Simulation summary

Formula & Symmetry & Case & Functional & Result & expt. \\
\hline
ε-FeSi & P213 & - & CHGNet 0.3.0 (machine-learned potential) & V/N 10.9 Å³ per atom & - \\
Ge2N2O & Cmc21 & - & DFT-PBE & maximum distance from Ge to its first-shell neighbors 1.851 Å & - \\
hexagonal close-packed rhenium & - & - & DFT-PBEsol & V/N 14.6 Å³ per atom & volume 14.71 Å³/atom (diffraction) \\
MgGa2GeN4 & I-4 & +1.5% biaxial strain in the (110) plane & DFT-PBEsol & c lattice constant 9.235 Å; calculated density 5.148 g/cm^3; average nearest-neighbour interatomic distance 1.930 Å; d$_{min}$(Mg–first shell) 2.056 Å; maximum distance from Mg to its first-shell neighbors 2.068 Å; strain along the (110) plane normal -0.790 % & - \\
Al$_{2}$Ga$_{3}$InSb$_{6}$ & No. 8 & - & revTPSS & calculated band gap 0.23 eV & - \\
B1 yttrium monoselenide & - & +2.4% isotropic strain within the (001) plane & r2SCAN+SOC & density of electronic states g(E) within roughly 0.2 eV on either side of the Fermi level 0.511 states/eV per atom; average Fermi velocity 8.130 10⁵ m/s; strain energy 16.82 meV per atom; direction-averaged in-plane stress σ$_{ip}$ (positive for tension) 4.533 GPa & - \\
BiTiO3 & Pm-3m & at 2 GPa & DFT-PBEsol & V/N 12.0 Å³ per atom & - \\
beta-bismuth(I) iodide & - & +1.5% [100] uniaxial strain & r2SCAN+D3(BJ) & calculated band gap 1.05 eV & BiI (C2/m): band gap 0.12 eV (at 316 K, by angle-resolved photoemission, on a single crystal) \\